Simulation summary

Q: What does r²SCAN+rVV10 give for a random solid solution of SbBiSe3 (space group No. 62)?
A: The volume is 28 Å³/atom.

Task: estimate the r²SCAN+rVV10 result for InGeS3 (space group No. 162).
Answer: volume 22 Å³/atom

Task: estimate the r²SCAN+rVV10 result for a random solid solution of InAs1−xSbx (x = 0.889) (space group No. 216).
Answer: volume 34 Å³/atom

Q: What does r2SCAN give for a random solid solution of Ta1.875Ru1.125N5 (space group No. 63) (remark: One of its two starts of the spins gave no result, and may have been far lower, so its energies are only upper limits)?
A: The volume is 12 Å³/atom.

Q: What does r2SCAN give for a random solid solution of AlxZr1−xB2 (x = 0.5) (space group No. 191)?
A: The volume is 10 Å³/atom.

Task: estimate the r²SCAN+rVV10 result for a random alloy of HfS1.481Se0.519 (space group P-3m1).
Answer: volume 23 Å³/atom

Q: What does r2SCAN give for a random solid solution of CoCrB (space group No. 140)?
A: The volume is 9 Å³/atom.

Q: What does r²SCAN+rVV10 give for InSiSe (space group No. 166)?
A: The volume is 26 Å³/atom.

Task: estimate the r2SCAN result for RbAg3S2 (space group No. 12).
Answer: volume 23 Å³/atom
In experiments on RbAg3S2 (C2/m), the volume is 23.08 Å³/atom (diffraction).

Q: What does r²SCAN+rVV10 give for a random solid solution of AgIn(Se1−xSx)2 (x = 0.104) (space group No. 122)?
A: The volume is 27 Å³/atom.

Task: estimate the r²SCAN+U result for a random solid solution of CaVAlO4 (space group No. 62).
Answer: volume 10 Å³/atom

Task: estimate the r2SCAN result for GaAlO3 (space group No. 155).
Answer: volume 9 Å³/atom

Task: estimate the r²SCAN+U+rVV10 result for Ge2MoF8 (space group No. 2).
Answer: volume 14 Å³/atom

Task: estimate the r²SCAN+rVV10 result for a random solid solution of SnS1−xSex (x = 0.1) (space group No. 62).
Answer: volume 25 Å³/atom

Task: estimate the r2SCAN result for NpAsSe (space group No. 11).
Answer: volume 24 Å³/atom

Task: estimate the r²SCAN+rVV10 result for NaPbYO3 (space group No. 11).
Answer: volume 16 Å³/atom

Q: What does r²SCAN+rVV10 give for a random alloy of ZnSnAs1.25P0.75 (space group I-42d)?
A: The volume is 24 Å³/atom.

Q: What does r²SCAN+rVV10 give for a random solid solution of MgxZn1−xTe (x = 0.5) (space group No. 186)?
A: The volume is 31 Å³/atom.

Q: What does r2SCAN give for ReGa3 (space group P42/mnm)?
A: The volume is 18 Å³/atom.

Q: What does r²SCAN+rVV10 give for SrPb2As2 (space group No. 166)?
A: The volume is 30 Å³/atom.

Task: estimate the r2SCAN result for a random solid solution of Ta1−xWx (x = 0.25) (space group No. 229).
Answer: volume 17 Å³/atom

Task: estimate the r2SCAN result for a random solid solution of PdxIr1−xF4 (x = 0.75) (space group No. 43).
Answer: volume 13 Å³/atom

Task: estimate the r2SCAN result for a random alloy of Cu2Cd0.5Zn0.5GeSe4 (space group I-42m).
Answer: volume 22 Å³/atom

Task: estimate the r²SCAN+rVV10 result for BaNi (space group No. 166).
Answer: volume 32 Å³/atom

Q: What does r²SCAN+rVV10 give for a random alloy of Mg0.75Mn0.25Se (space group P63mc)?
A: The volume is 26 Å³/atom.

Q: What does r²SCAN+rVV10 give for a random alloy of Ge0.733Pt0.267Te (space group R3m)?
A: The volume is 24 Å³/atom.

Q: What does r2SCAN give for a random solid solution of VxCr1−xSi2 (x = 0.5) (space group No. 180)?
A: The volume is 12 Å³/atom.

Task: estimate the r2SCAN result for Ag2GeS3 (space group No. 36).
Answer: volume 22 Å³/atom
In experiments on it, the volume is 22.06 Å³/atom (diffraction).

Task: estimate the r2SCAN result for CdGa4P4S (space group No. 160).
Answer: volume 21 Å³/atom

Task: estimate the r²SCAN+U result for SrLaMnSnO6 (space group P1).
Answer: volume 13 Å³/atom

Q: What does r2SCAN give for a random solid solution of SrAlIn3 (space group No. 139)?
A: The volume is 27 Å³/atom.

Q: What does r2SCAN give for a random solid solution of PbZrxHf1−xO3 (x = 0.25) (space group No. 55)?
A: The volume is 14 Å³/atom.